First-principles data

DFT-PBEsol gives K$_{2}$LiSb (Cmcm, orthorhombic) a mean atomic volume of 34.5 Å³ per atom. MACE-MPA-0 (machine-learned potential) gives B$_{2}$Ga (P6/mmm, hexagonal) a mean atomic volume of 9.5 Å³ per atom. DFT-r2SCAN gives PS$_{2}$Sc$_{4}$Se (P2/m, monoclinic) a mean atomic volume of 18.7 Å³ per atom. DFT-r2SCAN predicts that CsAgC2 (P42/mmc) has a mean atomic volume of 30.3 Å³ per atom. DFT-r2SCAN predicts that As$_{3}$Ga$_{5}$NP (P1, triclinic) (Cm ordered phase, 42% dissimilar pairs) has a mean atomic volume of 19.5 Å³ per atom. SevenNet-0 (machine-learned potential) predicts that AgCu4NiSn2 (Pm) (+1% biaxial strain in the (010) plane) has a mean atomic volume of 15.0 Å³ per atom. DFT-HSE06 gives B-tantalum(V) oxide ([100] axis strained uniaxially by +1.5%) a mean atomic volume of 12.1 Å³ per atom. When unstrained Ta2O5 (Pmmm) is measured, the volume is 12.73 Å³/atom (diffraction). rev-vdW-DF2 predicts that Ge2SiC (R-3m) has a mean atomic volume of 18.2 Å³ per atom. DFT-PBEsol predicts that GaHf$_{4}$N$_{2}$Zn (P$\bar{6}$m2, hexagonal) has a mean atomic volume of 15.2 Å³ per atom. DFT-PBEsol predicts that C$_{2}$Hf$_{3}$Sb (P6$_{3}$/mmc, hexagonal) ((0001) plane strained biaxially by +0.75%) has a mean atomic volume of 15.4 Å³ per atom. PET-OMat-S+D3(BJ) (machine-learned potential) gives KMnF3 (I4/mcm) (+3% uniaxial strain along [001]) (remark: not the ground state) a mean atomic volume of 15.2 Å³ per atom. Measurements on unstrained KMnF3 (Pm-3m) find a volume of 14.65 Å³/atom (293 K, diffraction). DFT-r2SCAN gives tetragonal SRO327 ((110) plane strained biaxially by +2%) a mean atomic volume of 13.4 Å³ per atom. Measurements on unstrained Sr3Ru2O7 (I4/mmm) find a volume of 12.96 Å³/atom (diffraction).